Calculated properties

r2SCAN gives ScAg₄ in I4/m a calculated band gap of 0.00 eV.

HSE06 gives PbHfO3 in P21/m a calculated band gap of 3.41 eV. As measured, PbHfO3 (perovskite, Pbam) has a band gap of 3.4 eV (optical measurement).

HSE06 gives Au₂Cu (101̄0) in P6̄2m (19.5 Å thick) a calculated band gap of 0.00 eV.

sX-LDA gives the (100) surface of Al2PAs in Pca21 (13.6 Å film) a calculated band gap of 1.59 eV.

HSE06 predicts that Mg₂NH in Fd3̄m has a calculated band gap of 1.70 eV.

HSE03 gives Hg₃STe₂ (100) in Cmc2₁ (6.7 Å thick) a calculated band gap of 1.70 eV.

HSE06 predicts that Au₂Sn (001) in I4/mmm (12.7 Å thick) has a calculated band gap of 0.00 eV.

PBEsol+DMFT predicts that ScFeGe (100) in I4/mmm (7.8 Å thick) has a calculated band gap of 0.00 eV.

PBEsol predicts that the (11-20) surface of Ni3Si4 in R-3m (7.2 Å film) has a calculated band gap of 0.00 eV.

HSE06 predicts that Ga3Al2BAs6 in Cm has a calculated band gap of 1.14 eV.

HSE06 predicts that NbPt in Pmma has a calculated band gap of 0.00 eV. In experiments on NbPt (phase not stated), the band gap is 0 eV (a metal, no gap).

HSE06 predicts that the (010) surface of KAu3Sn3 in Pmmn (11.5 Å film) has a calculated band gap of 0.00 eV.